| formula | space group | case | experimental value | theory | computed minimum direct band gap [eV] |
|---|---|---|---|---|---|
| Ag2GeS3 | Cc, No. 9 | (010) face, 6.0 Å slab | bulk Ag2GeS3 (Cmc21): smallest direct gap = 2.13 eV (powder, UV-vis diffuse reflectance) | HSEsol | 2.251 |
| Bi2SbGaTe6 | Pm, No. 6 | 2D sheet, 1 layer thick | - | r2SCAN+rVV10+SOC | 0.612 |
| In2Ga2P3As | Cm | - | - | r2SCAN | 0.875 |
| LiBiF4 | I41/a | (101) surface, 14.3 Å film | - | HSE03 | 6.094 |